DFT results

At the DFT (PBEsol) level, ZrTi2NbN4 [R3m] shows a calculated band gap of 0.00 eV. At the DFT (PBEsol) level, Cr$_6$AlGa$_2$C$_3$ [C2/m, #12] shows a ρ of 6.505 g/cm3, a mean distance to the closest neighbouring atom of 2.121 Å, a cell parameter a of 4.887 Å, a unit-cell parameter b of 8.468 Å, a unit-cell parameter c of 6.549 Å and a lattice angle β of the conventional cell of 104.3 deg. According to DFT (PBEsol), Ga$_2$Al$_2$B$_3$P$_7$ [I-4m2, #119] has a hole effective mass (harmonic mean over directions) of 0.284 m_0, a Hill-averaged shear modulus G$_H$ of 70.57 GPa, an isotropic Young's modulus in the Voigt–Reuss–Hill (VRH) scheme of 174.7 GPa, an elastic tensor component C$_{11}$ of 213.4 GPa and an elastic tensor component C$_{12}$ of 35.72 GPa. According to r2SCAN meta-GGA, In$_4$NPAs$_2$ [P3m1, #156] has a V/N of 24.4 Å3/atom. At the DFT (PBEsol) level, InGa$_2$BP$_4$ [R3m, #160] (ε$_{biax}$ = +1% in the (0001) plane) shows a min. optical phonon freq. at Γ (imag. as negative) of 50.54 cm-1. At the MACE-MPA-0 (machine-learned potential) level, SrTiSb [I4/mmm] (on the lattice of SrScSb) shows a min. optical phonon freq. at Γ (imag. as negative) of 65.01 cm-1. At the r²SCAN+D3(BJ) level, NaH$_2$N [P-42$_1$m, #113] shows a formation energy from the elements of -0.45 eV per atom. Experiment gives NaH2N (Fddd) a formation enthalpy of -28.4 kcal/mol (298 K). At the HSE06 hybrid DFT level, YPtP [P-6m2, #187] shows a V/N of 18.9 Å3/atom. According to mBJ, InGaAl2N4 [R-3m, No. 166] (at 20 gigapascals) has a calculated band gap of 4.02 eV. According to r2SCAN meta-GGA, LiTaIrIn [F-43m] has a V/N of 15.8 Å3/atom. According to OFR2, SiP [P-3m1, #164] has a calculated lowest direct band-gap energy E$_{dir}$ of 2.028 eV. Measurements on SiP (Cmc21) find a band gap of 1.71 eV. At the N12 level, RhCu$_7$ [P4/mmm, #123] shows a V/N of 11.9 Å3/atom.